optPBE-vdW predicts that VAu3 (space group I4/mmm) (remark: not the ground state) has a mean atomic volume of 17.4 Å^3/atom.
PBEsol predicts that Sr5Ga (space group P4/mmm) (on the lattice of Ca5Ga) (remark: doubtful) has a phonon-induced electrical resistivity in the c direction at 300 K of 293.4 micro-ohm cm.
HISS gives Ti3C2N (space group I4/mmm) a calculated band gap of 0.00 eV.
HSE06 gives TiPt2 (space group Immm) a minimum optical phonon frequency ω_min at the Γ point (imaginary modes negative) of 92.19 cm^-1.
r2SCAN predicts that Li5Ni (space group P-62m) (fixed Li5Pd cell) has a mean nearest-neighbor separation of 2.713 Å and an avg. NN distance at the Ni site (12 neighbors) of 2.793 Å.
r2SCAN predicts that LaYGaSi (space group F-43m) has a mean atomic volume of 24.3 Å^3/atom.
BLYP+D3(BJ) gives Ga4BAs5 (space group I-4m2) a mean atomic volume of 21.3 Å^3/atom.
When SeO2 (P42/mbc) is measured, the formation enthalpy is -230 kJ/mol (298 K). rVV10 gives beta-SeO2 a formation energy per atom of -0.77 eV atom⁻¹.
HSE06 predicts that Y2C3N6 (space group C2/m) (-1.5% isotropic strain within the (001) plane) has a minimum optical phonon frequency ω_min at the Γ point (imaginary modes negative) of 113.7 cm^-1.
r2SCAN+D3(BJ) predicts that KRb3Zn2Se4 (space group Cm) has a mean atomic volume of 30.8 Å^3/atom.
r2SCAN predicts that MnBeZn2O4 (space group I-42m) has a maximum local spin moment of 4.177 μB.
HSE06 predicts that CoMo3 (space group Immm) (+1% uniaxial strain along [001]) has a mean atomic volume of 14.7 Å^3/atom.
PBEsol predicts that ordered In0.4Ga0.2Al0.4As (space group I-4m2) (fixed In2GaAl2P5 cell) has a calculated band gap of 1.04 eV.
r2SCAN predicts that CeIrGa3 (space group Fmm2) has an average DOS within approximately ±0.4 eV of the Fermi level of 1.483 states/eV per atom.
HSE06 gives SrGaAs (space group P3m1) a calculated band gap of 0.46 eV.
r2SCAN-L predicts that ordered BeSe0.75S0.25 (space group Amm2) has a mean atomic volume of 17.2 Å^3/atom.
PET-OMAD-S (machine-learned potential) predicts that Pt5Cd (space group Cmmm) has a formation energy per atom of -0.12 eV atom⁻¹.
In experiments on SiS2 (I-42d) at ambient pressure, the volume is 21.34 Å³/atom (diffraction). r2SCAN+D3(BJ) gives HP1-SiS2 (space group P21/c) (at 8 GPa) a mean atomic volume of 18.4 Å^3/atom.
PBEsol gives CrP (space group I4_1md) (fixed VP cell) a net magnetization of 0.22 μ_B/atom.
MS2 predicts that MgPd2Ga (space group Fm-3m) has an average DOS within approximately ±0.2 eV of the Fermi level of 0.395 states/eV per atom and a mean magnitude of the group velocity on the Fermi surface of 8.564 10⁵ m/s.
r2SCAN predicts that V5Zn (space group Cmmm) has a mean atomic volume of 13.3 Å^3/atom.
When WB2 (P6/mmm) is measured, the volume is 8.03 Å³/atom (diffraction). HISS predicts that WB2 (space group Cmmm) has a mean atomic volume of 8.6 Å^3/atom.
PBEsol gives Mg2RuCd (space group Imm2) (remark: without LO-TO splitting) a highest optical phonon frequency at Γ of 307 cm^-1.
rSCAN gives TiPt2Cu (space group I4/mmm) (remark: doubtful: it includes the strain energy of another functional's geometry) a formation energy per atom of -0.82 eV atom⁻¹.
HSE06 gives alpha-WO3 (space group P4/nmm) (-2.4% isotropic strain within the (100) plane) a highest zone-center phonon frequency of the computed cell of 1098 cm^-1, a strain energy of 12.57 meV atom⁻¹ and a half-trace of the in-plane stress tensor (compression negative) of -6.333 GPa.
BEEF-vdW gives Fr2AgAu5S4 (space group P-1) a harmonic average of the effective mass of holes over crystal directions of 0.737 m_e.
PBEsol gives Sr2LaNbO6 (space group C2/m) a K_0 of 132 GPa.
rev-vdW-DF2 predicts that ScZr4NbSi4 (space group P4/m) has a calculated band gap of 0.00 eV.
PET-OMat-S (machine-learned potential) gives ordered AlP0.75As0.25 (space group Pmm2) a Debye temperature from elastic constants of 488.1 K.
PBEsol gives AuGaSe2O8 (space group C2/m) a mean atomic volume of 15.3 Å^3/atom.
HSE06+D3(BJ) gives ZnSe2C2O6F6 (space group R-3) a formation energy per atom of -1.15 eV atom⁻¹.
r2SCAN predicts that CaYPd4In2 (space group P-6m2) has an a-axis length of 4.582 Å, a c-axis length of 8.986 Å, a density of 7.971 g/cm³ and a mean nearest-neighbor separation of 2.804 Å.